Calculated properties

ZnTe [F-43m]
functional: PBE+SOC
directional harmonic mean hole mass ⟨1/mh*⟩⁻¹: 0.155 m₀
observed: hole mass = 0.6 m_e (300 K)

Pd2Cd3 [P-3m1]
functional: PET-OMAD-S (machine-learned potential)
V/N: 19.2 Å³ per atom

Na2PtH4 [I4/mmm], biaxial ε∥ = +2%, (001) plane
functional: DFT-PBEsol
B0: 22 GPa

CaCd3O4 [Pm-3m]
functional: DFT-PBEsol
remark: doubtful
average DOS within approximately ±0.4 eV of the Fermi level: 0.029 states/eV per atom

NaSbSe2 [R-3m]
functional: DFT-PBEsol
theoretical direct band gap: 0.885 eV
observed: NaSbSe2 (Fm-3m): band gap = 1.3 eV (298 K, approximate)

MoIrCo2 [P4/mmm]
functional: DFT-PBEsol
magnetization M: 0.16 μ_B/atom

MgZnO2 [P-6m2], +1% uniaxial strain along [1-100]
functional: DFT-PBEsol
V/N: 11.2 Å³ per atom

SiGe [P-6m2], biaxial ε∥ = +3.6%, (0001) plane
functional: GFN1-xTB (tight binding)
strain-induced change in total energy: 27.42 meV per atom
direction-averaged in-plane stress σip (positive for tension): 4.852 GPa

alpha-WC, biaxial ε∥ = +1%, (0001) plane
functional: DFT-PBEsol
frequency of the lowest Γ-point optical mode (negative values denote imaginary frequencies): 578.0 cm-1
phonon-limited in-plane resistivity ρab at 300 K: 11.21 μΩ cm
phonon-limited resistivity along the c axis at 300 K: 13.51 μΩ cm
EPC constant λ: 0.158
electron MFP at 300 K: 23.09 nm
observed: unstrained WC (WC type, P-6m2): resistivity = 19.2 μΩ cm

SiC [P3m1], ε_[1-100] = +2%, uniaxial
functional: GFN1-xTB (tight binding)
strain-induced change in total energy: 4.724 meV per atom
uniaxial normal stress (compression negative): 6.555 GPa

altaite (PbTe)
functional: PET-OMAD-S (machine-learned potential)
G_Hill: 19.86 GPa
Young's modulus (Voigt–Reuss–Hill average): 51.02 GPa
Poisson's ratio νH in the Hill approximation: 0.284
polycrystalline longitudinal sound velocity: 2.814 km s⁻¹
S-wave velocity of the polycrystalline material: 1.545 km s⁻¹
θD from elastic constants: 159.2 K
observed: shear modulus = 21.1 GPa (rock salt, ultrasonic sound velocity), Young's modulus = 56.9 GPa, Poisson's ratio = 0.28 (rock salt, ultrasonic sound velocity), longitudinal speed of sound = 2807 m/s, or 2.807 km/s, transverse speed of sound = 1600 m/s (NaCl type), Debye temperature = 125 K (cubic, single crystal)

MoP [P-6m2], pressure: 8 GPa
functional: DFT-PBEsol
phonon-limited in-plane resistivity ρab at 300 K: 10.29 μΩ cm
phonon-limited resistivity along the c axis at 300 K: 7.462 μΩ cm
EPC constant λ: 0.259
electron MFP at 300 K: 12.32 nm

NaCl-type CaSe, pressure: 4 GPa
functional: PET-OMAD-S (machine-learned potential)
average κL at 300 K: 22.42 W m-1 K-1
κl,avg (300 K, no isotope scattering): 24.41 W m-1 K-1

HfNiGe [F-43m]
functional: DFT-PBEsol
B0: 159 GPa

TiMo3 [Cmmm]
functional: PET-OMAD-S (machine-learned potential)
enthalpy of formation: -0.06 eV per atom

AlB2-type ZrB2 [P6/mmm], ε_[11-20] = +1.6%, uniaxial
functional: DFT-PBEsol
unit cell dimension c: 3.493 Å
mass density: 6.131 g/cm3
avg. NN distance rNN: 2.053 Å
shortest center-to-vertex distance in the B coordination polyhedron: 1.817 Å
longest B–X distance (X = first-shell neighbor): 1.844 Å
avg. transverse strain εT: -0.238 %
observed: unstrained ZrB2 (P6/mmm): a = 3.17, c = 3.532 Å (polycrystal, X-ray diffraction), density = 6.08 g/cm³